Benchmark for TlNb3VCl11 (Pnma)

Volume. Calculations give 24.15 Å³/atom with r²SCAN+U. Experiment gives 23.12 Å³/atom (293 K, diffraction).